First-principles data

Crystal  Space group  Case  Functional  V/N [A^3/atom]  lab value
Pt4Pd6LiZn intermetallic  I4/mmm, no. 139  -  MACE-MPA-0 (machine-learned potential)  14.9  -
La3PS2  Immm, no. 71  -  SevenNet-l3i5 (machine-learned potential)  26.2  -
LuMo5 intermetallic  P4/mmm, no. 123  +0.5% uniaxial strain along [100]  HSE12+SOC  16.9  -
Ir3ZnGa2 intermetallic  P4/mmm, no. 123  -  r2SCAN meta-GGA  13.7  -
indium chloride (InCl)  Cmcm, no. 63  +1.5% biaxial strain in the (001) plane  GGA-PBEsol  27.9  unstrained InCl (P213): volume 29.56 Å³/atom (diffraction)
tungsten boride (WB2)  R-3m, no. 166  -  GGA-PBEsol  9.5  WB2 (P6/mmm): volume 8.03 Å³/atom (diffraction)
Ru2Ni4AlGe5  I4/mmm  -  HSE06 hybrid DFT  12.6  -
Na4H2O2BrCl  Pm  -3% uniaxial strain along [010]  HSE06 hybrid DFT  16.1  -
lutetium indium gallium nitride (LuInGa2N4)  I-4, no. 82  -  r²SCAN+D3(BJ)-ATM  13.5  -
B4AlPSb4  R3m, no. 160  -  HSE06 hybrid DFT  18.4  -
2H-TaS2  P6_3/mmc, no. 194  +3% uniaxial strain along [11-20]  rev-vdW-DF2  19.5  unstrained TaS2 (P63/mmc): volume 19.18 Å³/atom (diffraction)
RuRh2Al3 intermetallic  P4/mmm, no. 123  -  PET-OMat-S (machine-learned potential)  13.5  -
ZrMg2Ga  I4/mmm  -  OFR2  20.0  -
indium aluminum gallium nitride (In4AlGaN6)  Pm, no. 6  -  GFN1-xTB (tight binding)  15.5  -
LaCu2ZnHg intermetallic  F222, no. 22  -  HSE06 hybrid DFT  20.0  -
Cu2HgSiSeTe3  Cm  -  HSE06 hybrid DFT  26.8  -
gallium aluminum indium nitride (Ga2AlIn2N5)  R3m, no. 160  -  HSE06 hybrid DFT  12.8  -
Sr2PdPt intermetallic  R3m, no. 160  -  vdW-DF-cx  32.4  -
yttrium bismuth oxide (YBiO4)  C2/c, no. 15  -  HSE06 hybrid DFT  13.1  -
zinc cadmium selenide (ZnCd2Se3)  P3m1, no. 156  -3% uniaxial strain along [0001]  GGA-PBEsol  25.8  -
Pd2CuSn2 intermetallic  C2/m, no. 12  -  GGA-PBEsol  18.1  -
scandium germanide (ScGe2)  Cmcm, no. 63  +2.4% uniaxial strain along [001]  PET-OMAD-S (machine-learned potential)  17.9  -
scandium selenide (Sc2Se3)  P2_1/m, no. 11  -  GGA-PBEsol  23.7  -
Al2In2BiAsSb2  Fmm2  -  HISS  30.4  -